Simulation summary

Calculations on Ta2O5 (tantalum pentoxide) (Pmmn) (-1.5% uniaxial deformation along [010]) with PBE yield a computed smallest direct gap of 2.975 eV. Measurements on unstrained Ta2O5 (Amm2) find a band gap of 4.0 eV (powder, diffuse reflectance).